Calculated properties

* MgHfIrTl in F-43m: DFT (PBEsol) conduction-band effective mass 1.04 m_e
* HfZrRh6 in P4/mmm, at the lattice parameters of HfNbRh6: r2SCAN meta-GGA electrical resistivity at 300 K 10.2 μΩ-cm
* InAuSb2 in Pmm2: HSE06 hybrid DFT computed energy gap 0.00 eV
* TaRu2Cu in I-4m2: r2SCAN meta-GGA (remark: doubtful) electrical resistivity at 300 K 91.3 μΩ-cm
* Sr3SSe2 in P-3m1: r2SCAN+D3(BJ) average volume per atom 29.2 A^3/atom
* CuInSe2 in P3m1: r2SCAN meta-GGA (remark: doubtful: two programs disagree under PBEsol) phonon thermal conductivity along the c-axis at 300 K 2.071 W/(m K) [measured: CuInSe2 (chalcopyrite, I-42d): thermal conductivity 0.086 W/(cm K), or 8.6 W/(m K)]
* YZrF6 in Fm-3m, +1.5% uniaxial strain parallel to [110]: PET-OMAD-S (machine-learned potential) energy relative to the unstrained structure 0.295 meV per atom, uniaxial normal stress (compression negative) 0.294 GPa
* Cu2HgO3 in R-3m: SevenNet-0 (machine-learned potential) (remark: without LO-TO splitting) highest phonon wavenumber at q = 0 (without LO–TO splitting) 545 cm-1
* PbGeSi6 in R3m: LAK computed Eg (direct) 0.189 eV
* CuAgGa2Br8 in C2, at 4.5 GPa: B3PW91 computed Eg (direct) 3.725 eV
* Zr3CN2 in Cm: DFT (PBEsol) longitudinal wave velocity of the polycrystalline aggregate 7.045 km s⁻¹, transverse acoustic velocity vT in polycrystalline form 3.630 km s⁻¹, elastic-constant Debye temperature TD 522.3 K
* MgZn3S3Te in P3m1: r2SCAN meta-GGA average volume per atom 22.5 A^3/atom
* La2TeS in P63/mmc: BEEF-vdW (remark: without LO-TO splitting) highest phonon wavenumber at q = 0 (without LO–TO splitting) 257 cm-1
* Sr2SnO2SeS in Cm, ε_biax = -0.5% in the (100) plane: PET-OMAD-S (machine-learned potential) average volume per atom 20.2 A^3/atom
* RbAgC2 in P4/mmm: r2SCAN meta-GGA (remark: without LO-TO splitting) highest phonon wavenumber at q = 0 (without LO–TO splitting) 2012 cm-1 [measured: highest zone-centre phonon 1961 cm⁻¹ (powder, Raman)]
* Mg2LaPt2 in I4/mmm: r2SCAN meta-GGA unit-cell edge length a 4.124 Å, c-axis length 12.42 Å, D_calc 9.081 g/cc, mean NN distance 2.801 Å
* CsAgLi2Sn2S4 in Cm: MACE-MPA-0 (machine-learned potential) B0 8 GPa
* Hf2PtAu in Cmmm: revTPSS D(E) averaged from about 0.2 eV below to about 0.2 eV above EF 0.889 states/eV per atom, average band velocity magnitude at EF 4.571 10⁵ m/s
* ZnHfO3 in R-3: SevenNet-l3i5 (machine-learned potential) lowest q = 0 optical phonon frequency ν_opt (minus sign if imaginary) 90.41 cm-1
* BiSeO in I4/mmm: DFT (PBEsol) B0 78 GPa
* Al2PAs in P-4m2, at 1 GPa: r2SCAN meta-GGA (remark: without LO-TO splitting) highest phonon wavenumber at q = 0 (without LO–TO splitting) 425 cm-1
* RuPb2 in I4/mcm, under 4.5 GPa: HSE06 hybrid DFT lowest q = 0 optical phonon frequency ν_opt (minus sign if imaginary) 67.61 cm-1
* Ba2AuP in R3m: evGW0@r2SCAN computed energy gap 1.32 eV
* Na2TeI6 in P-31m: HSE06+D3 computed energy gap 2.67 eV